Simulation summary

- ordered Mg0.25Cd0.75S (C2/m): r²SCAN ΔHf -1.0 eV atom⁻¹
- Mn3Pt (P63/mmc), fixed Mn3Pb cell: LDA theoretical band gap Eg 0.0 eV; vs observed: unstrained Mn3Pt (cubic L1_2, Pm-3m): band gap = 0 eV (metallic, no gap)
- rhombohedral boron nitride, [11-20] axis strained uniaxially by -1%: LDA theoretical Eg^dir 4.607 eV; vs observed: BN (hexagonal layered, P63/mmc): smallest direct gap = 6.36 eV (film, 300 K, photocurrent excitation spectroscopy)
- TaNb5N6 (P-6m2): LDA (remark: doubtful: it includes the strain energy of another functional's geometry) ΔHf -1.8 eV atom⁻¹
- NbRuIrCo (Pmmm), +0.8% equibiaxial strain in (001): MACE-MPA-0 (machine-learned potential) V/N 14 Å3/atom
- Sb4Se3 (R-3m), -1% uniaxial strain along [1-100]: rVV10 strain energy per atom 0.523 meV atom⁻¹, uniaxial normal stress (compression negative) -0.543 GPa
- Ag2ZnSiTe4 (I-42m): rev-vdW-DF2 V/N 31 Å3/atom
- La2ZnGa (Pmm2): r²SCAN theoretical band gap Eg 0.0 eV
- In3Sn (Pm-3m): BEEF-vdW ⟨vF⟩ 9.971 10⁵ m/s
- MnCo3B2 (Fmm2): rev-vdW-DF2 magnetic moment per atom 0.9 Bohr magnetons per atom
- Mg5ZnO6 (P-4m2), at 1.5 GPa: r²SCAN V/N 14 Å3/atom
- Fe4TiSi3 (P4/mmm): MS2 V/N 11 Å3/atom
- CdAlSiN3 (P21): HSE ΔHf -0.9 eV atom⁻¹
- HgZn3TeSe3 (Pm): r²SCAN ΔHf -0.6 eV atom⁻¹
- ordered GeSe0.25Te0.75 (P4/mmm): PET-OMAD-S (machine-learned potential) V/N 25 Å3/atom
- Co5Pd (P-3m1): MVS magnetic moment per atom 1.6 Bohr magnetons per atom
- Ta2Co3Ru3 (Fmmm): HSE longitudinal acoustic velocity (polycrystalline average) 6.007 km s⁻¹, transverse acoustic velocity vT in polycrystalline form 3.297 km s⁻¹, Debye temperature (elastic) 465.0 K
- SrFe2S4 (I4/m): r²SCAN wavenumber of the lowest-lying optical phonon at the Brillouin zone centre (negative if imaginary) -64.08 cm^-1
- ZrGaSe (P4/nmm): r²SCAN theoretical band gap Eg 0.0 eV
- RuAuZn2 (P4/mmm): MACE-MPA-0 (machine-learned potential) V/N 15 Å3/atom
- BaMg2SbBi (P3m1): LDA C13 24.26 GPa, C33 69.26 GPa, C44 29.43 GPa, Poisson's ratio (Voigt–Reuss–Hill average) 0.238, longitudinal acoustic velocity (polycrystalline average) 3.708 km s⁻¹, transverse acoustic velocity vT in polycrystalline form 2.175 km s⁻¹
- KSnH (P21/m): r²SCAN electron band mass 0.16 m_e
- RbAgSnCl6 (P312): HSE theoretical Eg^dir 3.451 eV
- BaPdAs (P-6m2): GGA-PBEsol (ρλ)_ab 12.23 10⁻¹⁶ Ω m², c-axis resistivity–mean free path product 79.90 10⁻¹⁶ Ω m²
- EuCa3Zn2 (P4mm): HSE magnetic moment per atom 1.2 Bohr magnetons per atom
- VTl2F4 (I4/mmm), +1.6% biaxial strain in the (001) plane: HSE V/N 18 Å3/atom
- CsBaBr3 (Pnma): HSE density ρ 3.974 g/cc, mean distance to the closest neighbouring atom 3.308 Å, unit-cell parameter a 8.691 Å, lattice parameter b 4.994 Å, unit cell dimension c 19.64 Å, average of the 6 shortest interatomic distances from the Ba site 3.281 Å; vs observed: CsBaBr3 (phase not stated): density = 3.8 g/cm³ (single crystal, Eu-doped)
- CoCuAl4 (R-3m): GGA-PBEsol wavenumber of the lowest-lying optical phonon at the Brillouin zone centre (negative if imaginary) 116.4 cm^-1, phonon-limited basal-plane resistivity at 300 K 8.063 micro-ohm cm, phonon-limited resistivity along the c axis at 300 K 11.40 micro-ohm cm, electron-phonon coupling strength λ 0.311, electron MFP at 300 K 11.55 nm
- Au2SiSb (R-3m): HSE ΔHf 0.1 eV atom⁻¹
- Nb3Au2 (I4/mmm), [100] axis strained uniaxially by +1.5%: BLYP V/N 19 Å3/atom; vs observed: unstrained Nb3Au2 (I4/mmm): volume = 17.34 Å³/atom (diffraction)
- Ca3GeO (Imma), +1.5% equibiaxial strain in (001): TASK theoretical band gap Eg 0.9 eV; vs observed: Ca3GeO (Imma): optical gap = 0.8 eV (from a Tauc plot for a direct gap, at room temperature, by diffuse reflectance, on a pressed powder)
- Hf2TiS3Se2Te (Cm): r2SCAN+SOC (remark: doubtful: it includes the strain energy of another functional's geometry) ΔE_mix vs. Cm Hf3S3Se2Te and Cm Ti3S3Se2Te 25.92 meV atom⁻¹